Simulation summary

We ran DFT (PBEsol) on tetragonal PbTiO₃ and found that its mean atomic volume is 12.6 Å3/atom. Experiment gives it a volume of 12.62 Å³/atom (298 K, diffraction).

When Hf₂Ru₂AsP [P6̄, No. 174] (+2% isotropic strain within the (0001) plane) is calculated with DFT (PBE), the density of states within about 0.4 eV of the Fermi energy is 0.575 states/eV per atom.

We ran DFT (PBE) on BaSrTi2O6 [P4/mmm] (remark: without LO-TO splitting) and found that its highest phonon wavenumber at q = 0 (without LO–TO splitting) is 685 1/cm.

We ran DFT (PBEsol) on BaSr₂Ti₃O₉ [P4/mmm, No. 123] and found that its average electron effective mass is 0.55 m_e.

When CdFeOS [R3m] (-1.5% uniaxial strain along [0001]) is calculated with DFT (PBEsol), the mean atomic volume is 13.9 Å3/atom.

When Pb2TiNbO6 [P4/mmm] is calculated with SevenNet-0 (machine-learned potential), the mean atomic volume is 13.3 Å3/atom.

When Hg2SeS [P-4m2] is calculated with PET-MAD-S 1.6+D3(BJ) (machine-learned potential), the c44 is 19.29 GPa, the Poisson's ratio (Voigt–Reuss–Hill average) is 0.392, the speed of sound (longitudinal, polycrystalline) is 2.987 km s⁻¹, the shear sound speed (polycrystalline) is 1.261 km s⁻¹ and the Debye characteristic temperature from elastic data is 140.7 K.

When YSc₂In₂N₅ [R3m, No. 160] is calculated with PET-OMAD-S (machine-learned potential), the c44 is 83.91 GPa, the Poisson's ratio (Voigt–Reuss–Hill average) is 0.260, the speed of sound (longitudinal, polycrystalline) is 6.964 km s⁻¹, the shear sound speed (polycrystalline) is 3.964 km s⁻¹ and the Debye characteristic temperature from elastic data is 568.0 K.

We ran DFT (r2SCAN) on Ge₅Si [Imm2, No. 44] (+0.75% isotropic strain within the (001) plane) and found that its mean atomic volume is 22.5 Å3/atom.

We ran DFT (PBEsol) on a sheet of HfSe₂ (uniaxial strain εyy = +2.4%, y in-plane and ⊥ shortest lattice vector) and found that its lowest q = 0 optical phonon frequency ν_opt (minus sign if imaginary) is 95.94 1/cm.

When a sheet of CdCl₂ (uniaxial strain εyy = +3%, y in-plane and ⊥ shortest lattice vector) is calculated with revTPSS, the ionization potential is 8.07 eV.

When Zr₃N₄ [Fd3̄m, No. 227] is calculated with DFT (PBEsol), the computed Eg (direct) is 0.676 eV. Measurements on Zr3N4 (cubic (c-Zr3N4), I-43d) find a band gap of 1.6 eV.

We ran DFT (PBEsol) on TaNbO5 [P2/m] (-2.25% uniaxial strain along [010]) and found that its strain-induced change in total energy is 4.129 meV atom⁻¹ and its uniaxial stress σ (positive in tension) is -2.931 GPa.

When TaNbCo₄ [P6̄m2, No. 187] (treated as non-magnetic) is calculated with DFT (PBE), the mean atomic volume is 12.6 Å3/atom.

When LiGaS2 [P-3m1] (-3% biaxial strain in the (0001) plane) is calculated with DFT (PBEsol) (remark: without LO-TO splitting), the highest phonon wavenumber at q = 0 (without LO–TO splitting) is 379 1/cm.

We ran GFN1-xTB (tight binding) on InGaN₂ [P3m1, No. 156] and found that its mean atomic volume is 15.0 Å3/atom.